{"compound": "HfTi2NbN4", "space_group": "P3m1", "system": "Mo substituting for Ti (site 1 of 2), 1 in 8", "method": "DFT (PBE)", "mean density of states in a window of roughly ±0.4 eV centred on EF [states/eV per atom]": 0.422}
{"compound": "trigonal ordered Sn0.25Si0.75", "space_group": "P-3m1", "method": "revTPSS", "remark": "doubtful: it includes the strain energy of another functional's geometry", "E_form [eV atom⁻¹]": 0.2}
{"compound": "SrCuO2", "space_group": "Cmcm", "system": "Ba substituting for Sr, 1 in 8", "method": "SevenNet-0 (machine-learned potential)", "substitutional energy [eV]": 0.4}
{"compound": "Sb2S3", "space_group": "Pnma", "system": "sheet, 1 layer", "method": "PET-OMAD-S+D3(BJ) (machine-learned potential)", "cleaving energy [J m⁻²]": 0.8}
{"compound": "triclinic NaLiCu2O4", "space_group": "P-1", "method": "r2SCAN+D3(BJ)-ATM", "bulk modulus B0 [GPa]": 84}
{"compound": "hexagonal ordered In0.5Ga0.5Te", "space_group": "P-6m2", "system": "neutral In vacancy (V_In), 32 atoms per supercell, pure elements as reference", "method": "DFT-LDA", "remark": "doubtful: it includes the strain energy of another functional's geometry", "ΔEf [eV]": 1.8}
{"compound": "monoclinic TaVO5", "space_group": "P2_1/m", "system": "(010) slab, slab thickness = 7.5 Å", "method": "DFT (r2SCAN)", "electron affinity χ [eV]": 4.9}
{"compound": "orthorhombic SrCu2O3", "space_group": "Pmmn", "system": "(100) slab, slab thickness = 7.9 Å", "method": "SevenNet-l3i5 (machine-learned potential)", "surface energy [J m⁻²]": 0.7}
{"compound": "monoclinic ordered Hf0.5Ti0.5O2", "space_group": "P2/c", "method": "hybrid DFT (HSE06)", "calculated Eg^dir [eV]": 4.572}
{"compound": "rhombohedral RhCo4Ni2", "space_group": "R3m", "system": "(11-20) slab, slab thickness = 5.1 Å", "method": "SevenNet-l3i5 (machine-learned potential)", "surface energy [J m⁻²]": 2.3}
{"compound": "body-centered tetragonal indium", "system": "(100) slab, slab thickness = 16.8 Å", "method": "DFT (r2SCAN)", "mean nearest-neighbour (NN) spacing [angstrom]": 3.249, "z_max − z_min of the slab's atomic positions [angstrom]": 14.79, "closest atom–atom distance [angstrom]": 3.220}
{"compound": "ordered InSe0.5S0.5", "system": "Sb replacing Se (Sb_Se) in a sheet, on 1 of 8 sublattice sites", "method": "hybrid DFT (HSE06)", "remark": "doubtful", "IP [eV]": 6.2}
{"compound": "CoNiCu2", "space_group": "Cm", "method": "DFT (PBE)", "mean density of states in a window of roughly ±0.4 eV centred on EF [states/eV per atom]": 1.005, "near-EF spin polarization [%]": -61.68, "maximum local spin moment [Bohr magnetons]": 1.726}
{"compound": "Na3In2CoO6", "space_group": "C2/m", "system": "(010) surface, 9.4 Å film", "method": "DFT-LDA", "calculated Eg [eV]": 0.5}
{"compound": "SnSSe", "space_group": "P3m1", "system": "sheet, 1 layer", "method": "BLYP+D3", "remark": "doubtful", "electron affinity χ [eV]": 5.1}
{"compound": "trigonal AuAg2", "space_group": "P-3m1", "system": "(10-11) slab, slab thickness = 4.8 Å", "method": "DFT (PBE)", "mean nearest-neighbour (NN) spacing [angstrom]": 2.917, "z_max − z_min of the slab's atomic positions [angstrom]": 2.484, "closest atom–atom distance [angstrom]": 2.912}
{"compound": "orthorhombic Si3C", "space_group": "Imm2", "system": "(110) slab, slab thickness = 16.1 Å", "method": "PET-OMat-S (machine-learned potential)", "surface energy [J m⁻²]": 1.4}
{"compound": "RuVO4", "space_group": "Cmmm", "system": "(100) surface, 13.0 Å film", "method": "DFT (PBE)", "remark": "doubtful: it includes the strain energy of another functional's geometry", "surface energy [J m⁻²]": 0.9}
{"compound": "monoclinic HfSi5N8", "space_group": "Pm", "system": "Ga replacing Si (Ga_Si) (site 5 of 5), on 1 of 15 sublattice sites", "method": "DFT (PBE)", "remark": "doubtful: the moment doesn't fit the electron count, so bands are partly filled on this k-mesh", "net spin magnetization integrated over the cell [Bohr magnetons]": 0.704, "maximum local spin moment [Bohr magnetons]": 0.144}
{"compound": "rhombohedral alumina", "space_group": "R3m", "system": "(11-20) slab, slab thickness = 7.5 Å", "observed": "Al2O3 (amorphous): electron affinity = 3 eV", "method": "SCAN", "electron affinity χ [eV]": 3.1}
{"compound": "orthorhombic osmium diboride", "space_group": "Pmmn", "system": "C replacing B (C_B), C doping level: 12.5%", "method": "MS2", "mean density of states in a window of roughly ±0.4 eV centred on EF [states/eV per atom]": 0.245}
{"compound": "tetragonal TiTaRu2", "space_group": "P4/mmm", "system": "(110) slab, slab thickness = 4.4 Å", "method": "PET-MAD-S 1.6 (machine-learned potential)", "surface energy [J m⁻²]": 2.4}
{"compound": "Mg4SSeTe2", "space_group": "Pm", "system": "Bi substituting for Se, 1 in 4", "method": "PBE0", "remark": "doubtful", "net spin magnetization integrated over the cell [Bohr magnetons]": 0.000, "maximum local spin moment [Bohr magnetons]": 0.000}
{"compound": "orthorhombic magnesium manganite", "space_group": "Fddd", "system": "Co replacing Mn (Co_Mn), on 1 of 8 sublattice sites", "method": "DFT (PBEsol)", "net spin magnetization integrated over the cell [Bohr magnetons]": 2, "maximum local spin moment [Bohr magnetons]": 3.477}
{"compound": "orthorhombic bismuth selenoiodide", "space_group": "Pnma", "observed": "formation enthalpy = -103 kJ/mol (at 298 K, by electromotive force measurements)", "method": "PET-OMAD-S (machine-learned potential)", "E_form [eV atom⁻¹]": -0.5}
{"compound": "rutile hafnium oxide", "system": "N replacing O (N_O), on 1 of 16 sublattice sites", "observed": "undoped HfO2 (phase not stated): band gap = 6.0 eV", "method": "DFT (PBE)", "calculated widest gap in the density of states around EF [eV]": 2.719}
{"compound": "tetragonal Ca3LaSi8", "space_group": "P-4m2", "system": "neutral Ca vacancy (V_Ca) (site 2 of 2), 24 atoms per supercell, pure elements as reference", "method": "PW91", "remark": "doubtful: it includes the strain energy of another functional's geometry", "ΔEf [eV]": 3.0}
{"compound": "orthorhombic W2MoGe2Si4", "space_group": "Imm2", "method": "PET-OMAD-S (machine-learned potential)", "mean atomic volume [Å^3/atom]": 14}
{"compound": "monoclinic ordered Sc0.5In0.5N", "space_group": "C2/m", "system": "(010) slab, slab thickness = 4.8 Å", "method": "DFT (PBEsol)", "surface energy [J m⁻²]": 2.4}
{"compound": "rhombohedral ordered Hf0.2Ti0.8N", "space_group": "R-3m", "system": "neutral H in an interstitial position (H_i), 40 atoms per supercell, pure elements as reference", "method": "PET-MAD-S 1.6 (machine-learned potential)", "ΔEf [eV]": 1.7}
{"compound": "orthorhombic RbO", "space_group": "Immm", "system": "(100) slab, slab thickness = 8.3 Å", "method": "WC", "remark": "doubtful: it includes the strain energy of another functional's geometry", "surface energy [J m⁻²]": 0.4}
{"compound": "orthorhombic EuAg3Au2", "space_group": "Cmmm", "method": "MACE-MPA-0 (machine-learned potential)", "polycrystalline transverse sound velocity [km/s]": 1.559, "θD^el [K]": 186.3}